At the MACE-MPA-0 (machine-learned potential) level, ordered AuMg₀.₅Zn₀.₅ (P4/mmm, no. 123) (remark: without LO-TO splitting) shows a highest zone-center phonon frequency of 236 cm⁻¹.

At the GLLB-SC level, Na₂GeN₂ (I4/mmm, no. 139) (+1.5% biaxial strain in (100), no Poisson relaxation) shows a theoretical band gap of 2.0 eV.

At the DFT (PBEsol) level, Pt2Ni2CuRu3 (Fmmm) (+1% biaxial strain in the (001) plane) shows a density of states within about 0.2 eV of the Fermi level of 1.567 states/eV per atom, an energy relative to the unstrained cell of 2.633 meV/atom and a mean in-plane stress, positive in tension of 3.145 GPa.

As measured, LaCuGa3 (I4mm) has a band gap of 0 eV (a metal, no gap). According to HSE06 hybrid DFT, LaCuGa₃ (Fmm2, no. 42) has a theoretical band gap of 0.0 eV.

At the SCAN+rVV10 level, BaYLiAg (I4/mmm, no. 139) shows a formation energy of -0.1 eV per atom.

According to DFT (PBEsol), IrO2 (Pa-3) has an electron-phonon coupling constant λ of 0.346 and an electrons' mean free path at 300 K of 5.161 nm.

At the PET-OMat-S (machine-learned potential) level, Ga₂SiS (I-42d, no. 122) shows an elastic constant C44 of 47.78 GPa, a Poisson's ratio (Hill average) of 0.239, a longitudinal speed of sound in a polycrystal of 5.446 km/s, a transverse speed of sound in a polycrystal of 3.191 km/s and an elastic Debye temperature of 374.2 K.

According to DFT (PBEsol), Zr₆Al₂P (P-62m, no. 189) has a lowest optical phonon at the zone centre (negative if imaginary) of 111.0 cm⁻¹, a resistivity from phonons at 300 K (in the basal plane) of 125.0 μΩ cm, a resistivity from phonons at 300 K (along c) of 35.89 μΩ cm, an electron-phonon coupling constant λ of 0.553 and an electrons' mean free path at 300 K of 2.760 nm.

At the r²SCAN+D3(BJ) level, aluminum monotelluride (F-43m, no. 216) shows a density of states within about 0.2 eV of the Fermi level of 1.095 states/eV per atom, a mean Fermi velocity of 4.572 10⁵ m/s and an energy relative to the R3m structure of 575.3 meV/atom.

At the DFT (PBEsol) level, Ir₆Zn₃Al₂Ga (Immm, no. 71) ([001]–[010] shear strain: +1.2%) shows a density of states within about 0.4 eV of the Fermi level of 0.314 states/eV per atom, an energy relative to the unstrained cell of 0.809 meV/atom and a shear stress of 1.607 GPa.

According to DFT (PBEsol), ordered Cd₀.₂Zn₀.₈S (R3m, no. 160) has a static dielectric constant of 9.

At the PET-OMat-S (machine-learned potential) level, CaMg₂Al₂Se₆ (P1, no. 1) shows a formation energy of -1.1 eV per atom.